First-principles data

r2SCAN meta-GGA gives YRhPdIn (space group F$\bar{4}$3m, No. 216) a unit-cell parameter a of 6.680 Å.
r2SCAN meta-GGA gives BaPd$_{2}$P$_{4}$ (space group I4/mmm, No. 139) a unit-cell parameter a of 6.844 Å, a unit-cell edge length c of 5.963 Å, a ρ of 5.636 g/cm³, an average nearest-neighbor distance of 2.418 Å and a smallest interatomic separation of 2.194 Å. Measurements on it find a = 6.831, c = 5.936 Å (single crystal, single-crystal X-ray diffraction).